## gallium aluminum antimonide GaAl4Sb5 [I-4m2], (100) surface, t_film = 8.7 Å
SCAN results
CBM depth below vacuum: 4.11 eV

## LaAlGeO5 [C2/c], neutral point defect v_O (next to 2 Al), 32-atom cell, μ_i = μ_i(pure element)
r2SCAN meta-GGA results
energy of formation: 7.03 eV

## ScAlTiO5 [Cmc21]
HSE06 hybrid DFT results
calculated width of the largest electronic gap close to E_F: 5.032 eV
calculated energy of the lowest unoccupied state relative to the highest occupied state: 5.032 eV

## iridium germanide IrGe2 [Fm-3m], neutral point defect v_Ge, 24-atom simulation cell, Ge-rich chemical potentials
LAK results
remark: doubtful: it includes the strain energy of another functional's geometry
energy of formation: 0.81 eV

## Y2Pt6Al intermetallic [C2/m], (001) surface, t_film = 18.0 Å
optB88-vdW results
near-Fermi-level density of states (DOS, window half-width ≈ 0.2 eV): 0.459 states/eV per atom

## MoNi5 intermetallic [P-62m], Mo-site vanadium, 1 of 6 replaced
MACE-MPA-0 (machine-learned potential) results
ΔE_sub: -0.51 eV

## manganese iron silicide Mn3FeSi4 [R3], neutral point defect Fe_Si (next to 1 Fe, 6 Mn and 6 Si), 32-atom cell, μ_i = μ_i(pure element)
DFT (PBEsol) results
remark: doubtful
energy of formation: 1.46 eV

## Fe2Ga intermetallic [P2_1/m]
r2SCAN meta-GGA results
net spin moment: 1.71 μ_B/atom

## M'-YTaO4 [P2/c]
HSE06 hybrid DFT results
calculated width of the largest electronic gap close to E_F: 5.763 eV
calculated energy of the lowest unoccupied state relative to the highest occupied state: 5.763 eV
experiment: band gap = 5.1 eV (powder, absorption edge and luminescence excitation)

## chromium manganese sulfide CrMn3S6 [R-3], neutral point defect F_i, 30-atom cell, μ_i = μ_i(pure element)
HSE06 hybrid DFT results
remark: doubtful: it includes the strain energy of another functional's geometry
energy of formation: 0.64 eV

## TaVPt6 intermetallic [P4/mmm]
DFT (PBEsol) results
near-Fermi-level density of states (DOS, window half-width ≈ 0.4 eV): 0.811 states/eV per atom
spin polarization around the Fermi energy: 67.88 %
max. atomic spin moment m_s: 1.857 μB

## Ga5AlAs4Sb2 [P3m1], point defect Si_Sb (next to 4 Ga), 1 of 8 replaced
r2SCAN meta-GGA results
lattice constant a: 4.080 angstrom
lattice constant c: 20.33 angstrom
mean dopant-site bond length (CN = 4): 2.389 angstrom
relative change in mean atomic volume: -1.437 %

## iridium silicide Ir3Si [I4/mcm], point defect Pb_Si, 1 of 8 replaced
HSE06 hybrid DFT results
near-Fermi-level density of states (DOS, window half-width ≈ 0.4 eV): 0.388 states/eV per atom

## scandium molybdenum silicide Sc2MoSi2 [P4/mbm]
DFT (PBEsol) results
near-Fermi-level density of states (DOS, window half-width ≈ 0.4 eV): 0.610 states/eV per atom

## tantalum nitride Ta4N3 [Fmmm]
DFT (PBEsol) results
atomic volume: 11.6 Å3/atom

## Y3Zn2Ga intermetallic [P-3m1]
DFT (PBEsol) results
minimum optical phonon frequency ω_min at the Γ point (imaginary modes negative): 86.32 cm-1

## Sb2Se2Te [R3m], point defect Be_Sb (next to 3 Se and 3 Te), 7.14% Be-doped
HSE06 hybrid DFT results
calculated width of the largest electronic gap close to E_F: 0.578 eV
calculated energy of the lowest unoccupied state relative to the highest occupied state: 0.000 eV

## Ti4Ta4W3 intermetallic [C2/m], (110) surface, t_film = 8.9 Å
optPBE-vdW results
remark: doubtful: it includes the strain energy of another functional's geometry
γ_surf: 2.55 J m⁻²

## scandium tin nitride Sc3SnN2 [P6_3/mmc], point defect C_N, 1 of 12 replaced
HSEsol results
near-Fermi-level density of states (DOS, window half-width ≈ 0.4 eV): 0.203 states/eV per atom

## Ni2AgSn [Ama2], (010) surface, 9.6 Å film
WC results
remark: doubtful: it includes the strain energy of another functional's geometry
γ_surf: 1.28 J m⁻²

## zinc hafnium oxide Zn2HfO4 [Pbam]
r2SCAN meta-GGA results
hole conductivity effective mass (directional harmonic mean): 1.392 m0
median optical transition energy: 9.227 eV

## Mg2Pd intermetallic [I4/mcm], (101) surface, t_film = 4.2 Å
r2SCAN meta-GGA results
remark: doubtful
near-Fermi-level density of states (DOS, window half-width ≈ 0.2 eV): 0.428 states/eV per atom

## Ni3Cu4 [R3m]
PET-OMat-S (machine-learned potential) results
C44: 55.61 GPa
VRH Poisson's ratio: 0.319

## SrSiO3 [Pna2_1], point defect Ge_Si, 1 of 8 replaced
TM results
remark: doubtful: it includes the strain energy of another functional's geometry
ΔE_sub: 3.54 eV

## magnesium cobalt chromium sulfide MgCoCrS4 [Imma], point defect P_S (next to 2 Co, 1 Cr and 1 Mg), 1 of 16 replaced
WC results
net μ_spin per cell: 11.04 μB
max. atomic spin moment m_s: 2.827 μB

## Mg4Ru2AlIn [C2/m]
DFT (PBEsol) results
near-Fermi-level density of states (DOS, window half-width ≈ 0.4 eV): 0.534 states/eV per atom
alloy formation enthalpy from the P63/mmc parent compounds Mg2RuIn and Mg2RuAl: 1.041 meV/atom

## CuZrF6 [C2/m], (001) surface, 12.4 Å film
HSE06 hybrid DFT results
remark: doubtful
CBM depth below vacuum: 5.84 eV

## La5AgZn4 intermetallic [P4/mmm], (110) surface, t_film = 10.5 Å
DFT (PBEsol) results
remark: doubtful: the cells may differ in a second way, such as a distortion that only some of them made, so their differences needn't come from the stated change
γ_surf: 0.87 J m⁻²

## ZrNiGa intermetallic [P-62m], (10-10) surface, t_film = 11.8 Å
HSE06 hybrid DFT results
work function: 3.83 eV

## ruthenium cobalt lead oxide RuCoPbO6 [P312], (11-20) surface, t_film = 5.0 Å
r2SCAN meta-GGA results
max. atomic spin moment m_s: 1.952 μB

## LaZnIn intermetallic [P31m], point defect Ga_Zn (next to 3 In and 6 La), 1 of 9 replaced
vdW-DF3-opt1 results
remark: doubtful: it includes the strain energy of another functional's geometry
ΔE_sub: -0.50 eV

## magnesium ruthenium oxide MgRuO4 [I4_1/a]
DFT (PBEsol) results
remark: doubtful
atomic volume: 10.5 Å3/atom